compound; space group; system; functional; remark; result; expt.
CuBe2GaS4; I-42m; -; r2SCAN+rVV10; -; formation energy per atom -0.95 eV/atom; -
Ni₆Fe₅Si; C2/m, monoclinic; -; r2SCAN; -; "elongation of the Wulff shape 1.005; Wulff shape flatness 1.04; fraction of the Wulff shape covered by the predominant {hkl} family 30 %; average surface energy γ_avg of the Wulff particle 2.20 J/m2; E_form (5 nm NP) 0.030 eV/atom; Wulff crystal sphericity 0.93"; -
cesium magnesium iodide; P6₃/mmc, hexagonal; -; DD-RSH-CAM with spin-orbit coupling; -; calculated band gap Eg 5.14 eV; band gap 4.8 eV (CsNiCl3 type, approximate value)
TcBe16Sn15As32; P-4; -; r2SCAN; -; "mass density 5.20 g/cm³; energy above the lowest-energy combination of other phases 32 meV atom⁻¹; cohesive energy 3.47 eV/atom"; -
ZrIr₂Si; Cmcm, orthorhombic; -; r2SCAN; -; "modulus of rigidity (G) 102 GPa; elastic modulus (E) 269 GPa"; -
triclinic iron vanadate; -; (011̄) facet, slab: large; the study of adsorption in HSE06+D4 (starting from r2SCAN's structures); -; H adsorption energy (HSE06+D4) -1.22 eV; -
NiFeV₆; Pm3̄, cubic; -; r2SCAN; -; magnetic moment 0.00 Bohr magnetons per atom; -
Sr-åkermanite (strontium magnesium disilicate); -; -; r2SCAN; -; magnetic moment 0.00 Bohr magnetons per atom; -
HgNiZr; Cmcm, orthorhombic; -; r2SCAN; -; formation energy per atom -0.38 eV/atom; -
Cu₃La; Cmcm, orthorhombic; (010) facet; the study of adsorption in HSE06 (starting from r2SCAN's structures); -; H adsorption energy (HSE06) -0.606 eV; -
Rh₃Mn; Pm3̄m, cubic; (111) facet; r2SCAN+rVV10; -; WF 4.90 eV; -
CoHfGe₂; Pbam, orthorhombic; -; PBEsol; -; formation energy per atom -0.58 eV/atom; -
wurtzite InAs; P63mc; interstitial O; the study of a defect (r2SCAN+rVV10, against HSE06's band edges); -; "mid-gap defect formation energy in the most favourable chemical-potential limit 1.88 eV; interstitial formation energy at mid-gap (elemental reference) -0.83 eV"; -
Rh₃Ca₂Sb; R3̄m, rhombohedral; -; r2SCAN, for its lowest face; -; "E_surf 1.21 J/m2; work function Φ 3.03 eV"; -
magnesium nitrate; Pa3̄, cubic; -; r2SCAN; -; "mass density 2.29 g/cm³; energy above the lowest-energy combination of other phases -160 meV atom⁻¹; cohesive energy 4.09 eV/atom"; density 2.3 g/cm³ (cubic, 298 K)
KGe3AsP2; Pmc21; -; G0W0 with the Wannier-Mott model (from r2SCAN); estimated for the indirect exciton, with the direct one at 2.10 eV, and with the binding by the Wannier-Mott model; calculated Eg^opt (G0W0+BSE) 1.81 eV; -
La₁₂Y₁₁AlO₄₈; Cm, monoclinic; -; HSE06; -; calculated band gap Eg 5.13 eV; -
Ti₂In₂O₇; Fd3̄m, cubic; -; a fit to the RPA's screening (on r2SCAN's bands); -; inverse screening length 1.41 Å⁻¹; -
Sn₁₆In₃₁AgS₁₆; P2, monoclinic; -; HSE06; -; calculated band gap Eg 0.41 eV; -
PtTi₃C₂; P6₃/mmc, hexagonal; -; r2SCAN; -; formation energy per atom -0.96 eV/atom; -
tetraarsenic tetraselenide; P2₁/c, monoclinic; -; r2SCAN+D4; -; formation energy of a surface Se vacancy 0.60 eV; -
RuSrF₆; P1̄, triclinic; -; r2SCAN; -; cell volume per atom 12.8 Å³/atom; -
carbon; Immm, orthorhombic; -; r2SCAN+rVV10; -; cell volume per atom 10.2 Å³/atom; volume 10.30 Å³/atom (diffraction)
Mn₃ZnTe₄; P4̄3m, cubic; -; r2SCAN+rVV10; -; cell volume per atom 30.2 Å³/atom; -
Hf₂AcN₃; P3̄m1, trigonal; neutral N vacancy, nitrogen chemical potential at its upper limit; r2SCAN; -; formation enthalpy 3.91 eV; -
ZnCu₂SiSe₂S₂; C2, monoclinic; -; r2SCAN+rVV10; -; formation energy per atom -0.57 eV/atom; -
Pb₂Cu₂Ca₃As₄; P3̄m1, trigonal; -; r2SCAN; -; "mass density 5.96 g/cm³; energy above the lowest-energy combination of other phases -1 meV atom⁻¹; cohesive energy 3.65 eV/atom; DOS at EF 0.04 per eV per atom"; -
SnCuSc; P6₃mc, hexagonal; -; r2SCAN; -; formation energy per atom -0.59 eV/atom; -
Co24CS32; R-3m; no spin; r2SCAN; -; cell volume per atom 14.1 Å³/atom; -
bismuth scandate; C2/c, monoclinic; -; HSE06; -; "calculated Eg^dir 4.05 eV; calculated fundamental gap including spin–orbit effects 3.62 eV"; -
Zr6Ru7Al16; Fm-3m; (311) surface; r2SCAN; -; γ_surf 2.04 J/m2; -
Hf3Co8Ga; R-3m; (0001) surface; r2SCAN; -; WF 3.87 eV; -